DFT results

SrCaNCl in R3m
functional: HSE06
a: 3.765 Å
lattice constant c: 20.53 Å
volumetric mass density: 3.503 g/cm3
mean distance to the closest neighbouring atom: 2.629 Å
shortest interatomic contact: 2.482 Å

MnFe3Co3 in #42, Pt on the Fe site (site 1 of 3), 16.7% Pt doping
functional: PBEsol
a: 2.743 Å
lattice parameter b: 4.062 Å
lattice constant c: 28.14 Å
average distance from the dopant site to its 8 nearest neighbors: 2.537 Å
per-atom volume change ΔV/V0: 3.278 %

MnPt2Ni4 in P-1
functional: PBEsol
a: 2.664 Å
lattice parameter b: 4.463 Å
lattice constant c: 7.551 Å
volumetric mass density: 13.20 g/cm3
mean distance to the closest neighbouring atom: 2.490 Å
mean interatomic distance between manganese and its 12 nearest neighbouring atoms: 2.645 Å

Y2RhPd in P4/mmm
functional: r2SCAN
a: 3.454 Å
lattice constant c: 6.927 Å

CsUAuSe3 in #63
functional: PBEsol
a: 4.124 Å
lattice parameter b: 15.84 Å
lattice constant c: 10.54 Å
volumetric mass density: 7.768 g/cm3
mean distance to the closest neighbouring atom: 2.778 Å
shortest interatomic contact: 2.544 Å

LaCuHf2N4 in #63, Y on the La site, 1 out of 6
functional: r2SCAN
a: 3.293 Å
lattice parameter b: 10.92 Å
lattice constant c: 11.19 Å
average distance from the dopant site to its 2 nearest neighbors: 2.321 Å
per-atom volume change ΔV/V0: -0.808 %

Pt7Ag5 in #8
functional: r2SCAN
a: 9.327 Å
lattice parameter b: 8.357 Å
lattice constant c: 14.94 Å

URh2B2C in Fmmm
functional: PBEsol
a: 5.267 Å
lattice parameter b: 5.268 Å
lattice constant c: 10.26 Å
volumetric mass density: 11.14 g/cm3
mean distance to the closest neighbouring atom: 1.906 Å
mean interatomic distance between uranium and its 4 nearest neighbouring atoms: 2.634 Å

LaY2Sc3O9 in #8
functional: r2SCAN
a: 13.68 Å
lattice parameter b: 3.385 Å
lattice constant c: 8.507 Å
volumetric mass density: 5.093 g/cm3
mean distance to the closest neighbouring atom: 2.139 Å
conventional-cell β: 99.53 °

Ta5Nb3C8 in #166
functional: r2SCAN
a: 3.160 Å
lattice constant c: 61.96 Å

CdZn3S4 in Cm
functional: HSE06
a: 14.50 Å
lattice parameter b: 3.906 Å
lattice constant c: 6.793 Å

CaBe2P2 in #164
functional: HSE06
a: 3.732 Å
lattice constant c: 6.607 Å
volumetric mass density: 2.502 g/cm3
mean distance to the closest neighbouring atom: 2.357 Å
shortest interatomic contact: 2.230 Å
measured: a = 3.76, c = 6.641 Å (Guinier X-ray powder diffraction)